First-principles data

[HSE06+D3] LaCuOS (lanthanum copper oxysulfide) (#129): calculated band gap Eg = 2.88 eV [experimental value: band gap = 3.1 eV]
[r²SCAN+rVV10] Ba1 Cd1 Pd2 (#59): enthalpy of formation = -0.53 eV/atom
[r²SCANh] Cs3 F8 V1 (#186): enthalpy of formation = -3.03 eV/atom
[Boltzmann equation in r²SCAN] Ag2 Fe1 Sn1 Te4 (#121): mean relative phonon linewidth at 300 K (r2SCAN) = 3.3 %